* CsRbAu2O4 (Amm2, no. 38), at 1 GPa: DFT (PBEsol) (remark: without LO-TO splitting) highest optical phonon frequency at Γ 605 1/cm
* BaZnBiF (P4/nmm): DFT (PBEsol) volume 24 Å^3/atom
* K2CdZrO4 (I-4, no. 82): DFT (LDA) me* 0.57 m_0
* HfZrRu2Bi2 (P-4m2, no. 115): SCAN+rVV10 volume 21 Å^3/atom
* Be4ZnSe5 (R3m): DFT (PBEsol) formation energy from the elements -0.7 eV atom⁻¹
* anhydrous copper nitroprusside (FeCuC5N6O), biaxial ε∥ = -2.4%, (001) plane: DFT (PBEsol) minimum optical phonon frequency ω_min at the Γ point (imaginary modes negative) -70.97 1/cm
* WAs2 (C2/m, no. 12), biaxial ε∥ = +1.2%, (010) plane: PET-OMat-S (machine-learned potential) volume 18 Å^3/atom
* MgZn3S3Te (P3m1, no. 156): r2SCAN+rVV10 formation energy from the elements -1.0 eV atom⁻¹
* Ba2Sc2O5 (C2/m, no. 12): DFT (r2SCAN) isotropic aggregate VS 3.019 km/s, elastic-constant Debye temperature TD 393.0 K
* W2TiMoSe8 (Pmm2, no. 25): rVV10 (remark: without LO-TO splitting) highest optical phonon frequency at Γ 309 1/cm
* Sr2AsI (R-3m, no. 166): hybrid DFT (HSE06) calculated direct gap Eg,dir 2.356 eV
* CaMn2NAs (Cmcm, no. 63): DFT (r2SCAN) (remark: not the ground state; doubtful: it relaxed to a cell whose proportions differ from the given one's by over 8%) volume 15 Å^3/atom
* SiGe (P63mc, no. 186), biaxial ε∥ = +1%, (10-10) plane: DFT (PBEsol) minimum optical phonon frequency ω_min at the Γ point (imaginary modes negative) 61.81 1/cm
* Cd2Hg3ZnS6 (Cm): GAM formation energy from the elements -0.3 eV atom⁻¹
* SrAu2SiSSe3 (P1, no. 1), at the lattice parameters of SrAg2SiSSe3: DFT (PBEsol) DOS within ~0.2 eV of EF 0.040 states/eV per atom
* Ni5Al4Si (P4/mmm, no. 123): vdW-DF-cx DOS within ~0.2 eV of EF 0.380 states/eV per atom
* BeCdHgTe3 (Cm): DFT (r2SCAN) hole conductivity effective mass (directional harmonic mean) 0.212 m_0
* Ta2W (I4/mmm, no. 139): hybrid DFT (HSE06) minimum optical phonon frequency ω_min at the Γ point (imaginary modes negative) 140.8 1/cm
* MoCuFeAl (P4mm, no. 99): SevenNet-0 (machine-learned potential) (remark: doubtful: it relaxed to a cell whose proportions differ from the given one's by over 8%) formation energy from the elements -0.2 eV atom⁻¹
* V2S3Te (P3m1, no. 156), at the lattice parameters of Ge2S3Te: rVV10 net magnetic moment μ 0.4 μB/atom
* Zn4SO3 (P-43m): DFT (r2SCAN) frequency of the highest optical mode at Γ in the computed cell 477.6 1/cm, mixing enthalpy with respect to F-43m ZnS and F-43m ZnO 84.86 meV/atom
* MgGeS2 (P63mc), on the lattice of MgSnS2: r2SCAN+rVV10 ⟨dNN⟩ 2.498 angstrom, average distance from the Ge site to its 3 nearest neighbors 2.587 angstrom
* Ca2V2O7 (C2/m, no. 12): evGW0@r2SCAN calculated energy gap 6.2 eV [observed: Ca2V2O7 (P-1): band gap 2.67 eV (powder, UV-visible absorption edge)]
* MgSnN2 (I-42d, no. 122): DFT (r2SCAN) volume 14 Å^3/atom